First-principles data

PdNi₂Al (P4/mmm), at 5 GPa by hybrid DFT (HSE06) => density of electronic states g(E) within roughly 0.2 eV on either side of the Fermi level 0.229 states/eV per atom, spin polarization P close to the Fermi level 2.36 %, maximum local spin moment 0.756 μB
ordered W₀.₆₂₅Mo₀.₃₇₅ (Pm) by MACE-MPA-0 (machine-learned potential) => V/N 16.1 Å3/atom
Rb4SSe (P4/mmm), +1% biaxial strain in the (001) plane by DFT (PBEsol) => lowest zone-centre optic mode frequency (negative when imaginary) 47.03 1/cm, ε∞ (isotropic average) 3.335, polarization-averaged long-wavelength refractive index 1.826, optical birefringence (extraordinary minus ordinary) -0.001
LiAgSe (Cmme) by DFT (PBEsol) => E_f -0.61 eV per atom
ordered Ba₀.₅Sr₀.₅FeS₃ (Fm-3m) by hybrid DFT (HSE06) => density of electronic states g(E) within roughly 0.2 eV on either side of the Fermi level 0.285 states/eV per atom, spin polarization P close to the Fermi level 0.29 %, maximum local spin moment 3.791 μB
Mg2Hg2Se3Te (R3m), -1% biaxial strain in the (11-20) plane by MACE-MPA-0 (machine-learned potential) => total energy per atom referenced to zero strain 1.265 meV per atom, mean in-plane stress σ∥ (positive = tensile) -0.658 GPa
Ca₂RhNiZn (Imm2), at 6 GPa by DFT (r2SCAN) => density of electronic states g(E) within roughly 0.2 eV on either side of the Fermi level 0.393 states/eV per atom
GaAs, shear strain of +4.5% between the [001] and [110] directions by hybrid DFT (HSE06) (remark: without LO-TO splitting) => highest phonon wavenumber at q = 0 (without LO–TO splitting) 274 1/cm; vs experimental value: unstrained GaAs (F-43m): highest zone-centre phonon 267.5 cm⁻¹ (zone-centre TO phonon)
Ag2GeS3 (Cmc21) by hybrid DFT (HSE06) => V/N 22.7 Å3/atom; vs experimental value: volume 22.06 Å³/atom (diffraction)
D03 Cu₃Al by DFT (PBEsol) => V/N 12.0 Å3/atom
HgGe₂Sn₂Te₅ (Imm2) by DFT (LDA) => density of electronic states g(E) within roughly 0.2 eV on either side of the Fermi level 0.283 states/eV per atom
LaHS₂ (P2₁/m), under uniaxial strain of -1% in the [100] direction by PET-MAD-S 1.6 (machine-learned potential) => lowest zone-centre optic mode frequency (negative when imaginary) 66.55 1/cm
RuIrGeSi (P4mm) by r2SCAN+SOC => calculated energy band gap 0.00 eV
ordered Sn₀.₅Ge₀.₅S₀.₇₅Se₀.₂₅ (Cm), (001) in-plane biaxial strain of -1% by DFT (PBEsol) => V/N 22.1 Å3/atom
WSe₃ (Pm-3m), (001) in-plane biaxial strain of +2.4% by DFT (PBEsol) => V/N 30.4 Å3/atom
SrMoO4 (I41/amd) by PET-OMat-S (machine-learned potential) => κl,avg (300 K) 2.689 W/(m K), κ_lat ⊥ c at 300 K 2.268 W/(m K), κph ∥ c at 300 K 3.531 W/(m K), average κL at 300 K (isotopically pure) 2.709 W/(m K); vs experimental value: SrMoO4 (I41/a): thermal conductivity 4.04 W/(m K) (in the basal plane, 295 K, quoted from Flournoy and Brixner 1965), thermal conductivity 4.16 W/(m K) (along c, 295 K, quoted from Flournoy and Brixner 1965); SrMoO4 (tetragonal, I41/a): thermal conductivity 4.2 W/(m K) (single crystal, along c, 300 K)